First-principles data

1. La₄In₅S₁₃ in No. 55: r2SCAN+D4 formation energy -1.63 eV per atom
2. MnCoPtAl in No. 216, +0.5% isotropic strain within the (110) plane: SevenNet-l3i5 (machine-learned potential) energy relative to the unstrained cell 0.417 meV/atom, mean in-plane stress, positive in tension 0.961 GPa
3. Sr₂RuPt₃Si₄ in No. 115: DFT (PBEsol) (remark: without LO-TO splitting) highest zone-center phonon frequency 374 cm⁻¹
4. Hg2Zn4SeTe5 in P3m1: r2SCAN meta-GGA (remark: without LO-TO splitting) highest zone-center phonon frequency 219 cm⁻¹
5. MoTlOCl₄ in No. 5: rev-vdW-DF2 net magnetic moment 0.14 μB per atom
6. Zr₃Nb₃Ir₂ in No. 25, applied [100]–[001] shear of +1.12%: r2SCAN meta-GGA density of states within about 0.2 eV of the Fermi level 0.815 states/eV per atom, energy relative to the unstrained cell 0.310 meV/atom, shear stress 0.491 GPa
7. C₁₀H₈Cl₂AgI₂N₂ in No. 2, -2.4% isotropic strain within the (001) plane: rVV10 density of states within about 0.4 eV of the Fermi level 0.118 states/eV per atom, energy relative to the unstrained cell 1.435 meV/atom, mean in-plane stress, positive in tension -0.780 GPa
8. Ag3TlZrS4 in P-43m: BEEF-vdW volume 29.0 Å³ per atom
9. Sr₂AlNbO₆ in No. 12: BLYP formation energy -3.33 eV per atom
10. rock-salt GeS in Fm-3m: PET-OMAD-S (machine-learned potential) (remark: doubtful: it includes the strain energy of another functional's geometry) formation energy -0.28 eV per atom [lab value: GeS (orthorhombic, Pnma): formation enthalpy -69 kJ/mol]
11. Pd₂Ge in No. 139: r2SCAN meta-GGA volume 16.5 Å³ per atom
12. GaTlF₆ in No. 148: revTPSS calculated band gap 3.13 eV
13. La₂FeHgO₆ in No. 148: PET-OMat-S (machine-learned potential) bulk modulus 100 GPa
14. RbCuC₂ in No. 123: DFT (PBEsol) formation energy 0.37 eV per atom
15. Mg₄Zn₃O₇ in No. 166, R3̄m-type order, 43% pairs of dissimilar atoms: MACE-MPA-0+D3(BJ) (machine-learned potential) volume 9.6 Å³ per atom
16. NiAl₃ in No. 47, -1.6% isotropic strain within the (010) plane: HSE06 hybrid DFT calculated band gap 0.00 eV [lab value: unstrained NiAl3 (Pnma): band gap 0 eV (metallic, no gap)]
17. Y₂C₃ in No. 220: mBEEF density of states within about 0.4 eV of the Fermi level 0.337 states/eV per atom
18. Y6As2Sb3Bi in C2/m: MACE-MPA-0 (machine-learned potential) formation energy -1.23 eV per atom
19. n = 2 Ruddlesden–Popper Sr₃Ti₂O₇: HSE06 hybrid DFT density 5.069 g/cm³, mean distance to the nearest neighbour 2.106 Å, lattice constant a 3.895 Å, lattice constant c 20.32 Å, mean distance from the Ti site to its 6 nearest neighbours 1.952 Å [lab value: a = 3.9 Å (Ruddlesden-Popper n=2)]
20. ScB3N4 in Amm2: HSE06+BSE binding energy of the lowest direct exciton 0.490 eV, energy of the lowest bright exciton 3.356 eV, refractive index at 589 nm with excitons 2.468
21. PdPtS₄ in No. 29: r2SCAN meta-GGA formation energy -0.19 eV per atom
22. C12F8AuN5O3 in C2: rVV10 shear modulus (Hill average) 2.53 GPa, Young's modulus (Hill average) 6.75 GPa, Poisson's ratio (Hill average) 0.335
23. BaSrAl₄O₄Se₄ in No. 21: HSE06 hybrid DFT volume 22.8 Å³ per atom
24. Li₂Ta₂SeTe₃ in No. 156, at 4 GPa: HSE06 hybrid DFT calculated band gap 0.93 eV
25. HfFeNi₆ in No. 123, +1% uniaxial deformation along [001]: AM05 density of states within about 0.2 eV of the Fermi level 0.559 states/eV per atom, spin polarisation near the Fermi level -31.00 %, largest spin moment on one atom 2.980 μB
26. CuNbMo₁₄ in No. 65, at 8 GPa: DFT (PBEsol) calculated band gap 0.00 eV
27. LaY₅As₆ in No. 12: PET-MAD-S 1.6 (machine-learned potential) bulk modulus 71 GPa
28. Zr₃As₄ in No. 220: PET-OMat-S (machine-learned potential) volume 19.6 Å³ per atom
29. Ba₂ScBiZr₂O₉ in No. 65: revTPSS (remark: doubtful) hole mass (harmonic mean over directions) 1.621 m_e
30. CoPt3 in Pm-3m, -1% uniaxial strain along [001]: LDA (VWN) density of states within about 0.2 eV of the Fermi level 1.379 states/eV per atom, mean Fermi velocity 3.384 10⁵ m/s, spin polarisation near the Fermi level -39.56 %, largest spin moment on one atom 1.863 μB [lab value: unstrained CoPt3 (Pm-3m): ordered moment 1.64 μB (for Co, polarized neutron diffraction)]
31. hexagonal ZrO, at 15 GPa: r2SCAN meta-GGA volume 12.1 Å³ per atom [lab value: ZrO (Fm-3m) at ambient pressure: volume 12.33 Å³/atom (diffraction)]
32. Ba2CaRuSe6 in I4/m, -2.4% biaxial strain in the (001) plane: HSE06 hybrid DFT calculated smallest direct gap 1.288 eV, largest spin moment on one atom 0.000 μB